SnGeTi₂O₈ in P3 (pressurized to 3 GPa) was studied in PBEsol+U, where its hole mass (harmonic mean over directions) equals 3.005 m_e.
YTaO₄ in P4̄m2 was studied in DFT-PBEsol, where its density equals 8.225 g/cm³, its mean distance to the nearest neighbour equals 2.094 Å, its lattice constant a equals 3.553 Å, its lattice constant c equals 5.340 Å and its mean distance from the Y site to its 4 nearest neighbours equals 2.170 Å. In the lab, YTaO4 (phase not stated) shows a density of 7.5 g/cm³ (Nb-activated phosphor).
FeCoAs₂ in Pmn2₁ ((001) in-plane biaxial strain of +1.2%) was studied in DFT-PBEsol, where its volume equals 13.0 Å³/atom.
Within DFT (r2SCAN), Ta₂CrN₃ in P6̄m2 (pressurized to 4 GPa) (remark: doubtful) is found to have a density of states within about 0.2 eV of the Fermi level of 0.481 states/eV per atom.
alpha-cristobalite GeO₂ (uniaxially strained by +0.5% along [110]) was studied in DFT-PBEsol, where its static permittivity equals 5.7. When unstrained GeO2 (phase not stated) is measured, the static permittivity is 7.44 (in the basal plane, 298 K, infrared).
ZrTi₄Nb₃N₈ in R3m was studied in DFT (LDA), where its energy of formation equals -1.86 eV/atom.
Within DFT (r2SCAN), CuAu-type InGaAs₂ is found to have a shear modulus (Hill average) of 36.60 GPa, a Young's modulus (Hill average) of 92.38 GPa, an elastic constant C11 of 119.8 GPa, an elastic constant C12 of 24.81 GPa and an elastic constant C13 of 48.15 GPa.
Pb₂SnGe in P4̄m2 was studied in DFT (LDA), where its density of states within about 0.2 eV of the Fermi level equals 0.140 states/eV per atom.
Within rev-vdW-DF2, SnMoSTe3 in P3m1 (on the lattice of TiMoSTe3) is found to have a density of states within about 0.2 eV of the Fermi level of 0.439 states/eV per atom.
NbWCN in Pmm2 was studied in MS2, where its density of states within about 0.2 eV of the Fermi level equals 0.109 states/eV per atom.
HfWNb₂Si₄ in Pm was studied in LAK (remark: doubtful: it includes the strain energy of another functional's geometry), where its energy of formation equals -0.41 eV/atom.
Ag2Bi2S3Te3 in Cm was studied in vdW-DF2, where its density of states within about 0.2 eV of the Fermi level equals 0.393 states/eV per atom.
TaAl in C2/m was studied in DFT-PBE, where its density of states within about 0.2 eV of the Fermi level equals 0.546 states/eV per atom.
Within DFT-PBE, Si₂CSn in Pmm2 is found to have a density of states within about 0.2 eV of the Fermi level of 0.260 states/eV per atom and a mean Fermi velocity of 8.293 10⁵ m/s.
zincblende InSb in F4̄3m ((001) in-plane biaxial strain of -1.5%) was studied in DFT (r2SCAN), where its energy relative to the unstrained cell equals 3.070 meV/atom and its mean in-plane stress, positive in tension equals -0.965 GPa.
Within PET-MAD-S 1.6 (machine-learned potential), a sheet of Sn3Ge5S4Se4 (+1% biaxial strain in its plane) (remark: doubtful: it relaxed to a cell whose proportions differ from the given one's by over 8%) is found to have an energy relative to the unstrained cell of 1.139 meV/atom and a mean in-plane stress, positive in tension of 0.803 N/m.
Within rigid-ion Morse (force field), Ba2ZrTiO6 in P4mm (-1.2% biaxial strain in the (001) plane) (remark: doubtful) is found to have a volume of 13.6 Å³/atom.
Within DFT (r2SCAN), WZrS2Te2 in P-6m2 is found to have a density of states within about 0.2 eV of the Fermi level of 0.505 states/eV per atom.
Within DFT-PBEsol, 3R-CuAlO₂ is found to have a calculated band gap of 0.41 eV.
Within PBE+D3(BJ), SnMoS₄ in Cm (under biaxial strain of -4.5% in the (100) plane, other dimensions fixed) is found to have a mean distance to the nearest neighbour of 2.421 Å, a shortest distance from S to its first shell of neighbours of 2.376 Å and a longest distance from S to its first shell of neighbours of 2.572 Å.
L12 Pd3Sn in Pm-3m (+0.5% uniaxial strain along [111]) was studied in DFT-PBEsol, where its volume equals 15.7 Å³/atom. Experiment gives unstrained Pd3Sn (Pm-3m) a volume of 15.71 Å³/atom (diffraction).
PbTiO3 in Pm-3m (at 5 GPa) was studied in DFT (r2SCAN) (remark: doubtful), where its mean electron mass equals 0.68 m_e.
Lu₂CoO₄ in Pnma was studied in PBE+U, where its net moment equals 0.00 μB/atom.
Within PBE+D3(BJ), HfSnSe4 in P-3m1 is found to have a lattice constant a of 3.774 Å, a lattice constant c of 12.18 Å, a density of 6.779 g/cm³ and a mean distance to the nearest neighbour of 2.696 Å.
hexagonal PtPb (under biaxial strain of +1% in the (101̄0) plane, other dimensions fixed) was studied in DFT-PBEsol, where its mean distance to the nearest neighbour equals 2.803 Å, its shortest distance from Pt to its first shell of neighbours equals 2.760 Å and its longest distance from Pt to its first shell of neighbours equals 2.849 Å.
Within DFT (r2SCAN), Mo2As2O in R-3m (+1.5% uniaxial strain along [0001]) is found to have a mean transverse strain of -0.084 %.
Within rev-vdW-DF2, Sn₃Ge₂C₉ in R3m (pressurized to 0.5 GPa) is found to have a volume of 11.9 Å³/atom.
Nb₄Cr₂Ga₅ in Ibam was studied in DFT-PBE, where its net moment equals 0.00 μB/atom.
MnFeP₂ in Cm was studied in PET-OMat-S (machine-learned potential), where its bulk modulus equals 160 GPa.
GeTi₃O₈ in C222 (with the lattice vectors of HfTi₃O₈) was studied in DFT-PBEsol, where its calculated band gap equals 2.32 eV.
Within DFT-PBE, MgFeO₂ in Pmmm ((001) in-plane biaxial strain of -0.5%) is found to have a lattice constant a of 2.957 Å, a lattice constant b of 3.080 Å, a lattice constant c of 4.305 Å, a density of 4.751 g/cm³, a mean distance to the nearest neighbour of 2.134 Å and a shortest distance from O to its first shell of neighbours of 2.132 Å.
Ba₂Ag₂CTe in P6̄m2 (with the lattice vectors of Ba₂Ag₂CSe) was studied in DFT-PBEsol, where its mean distance to the nearest neighbour equals 2.710 Å and its mean distance from the Te site to its 3 nearest neighbours equals 2.514 Å.